| Formula | Space group | Theory | Result | observed |
|---|---|---|---|---|
| ZnSnSb2 | I-42d | DFT-PBEsol | lattice constant a 6.275 Å; lattice constant c 12.610 Å | a = 6.273, c = 12.546 Å (chalcopyrite, 298 K) |
| calcite-type CdCO3 | - | DFT-PBEsol | lattice constant a 4.942 Å; lattice constant c 16.185 Å | a = 4.923, c = 16.287 Å (calcite type) |
| Na2Ti2Sb2O | I4/mmm | optB86b-vdW | lattice constant a 4.117 Å; lattice constant c 16.633 Å | a = 4.16, c = 16.558 Å (anti-K2NiF4 type, 150 K, powder neutron diffraction) |
| Cs2TlAgBr6 | Fm-3m | vdW-DF-cx | lattice constant a 11.057 Å | a = 11.08 Å |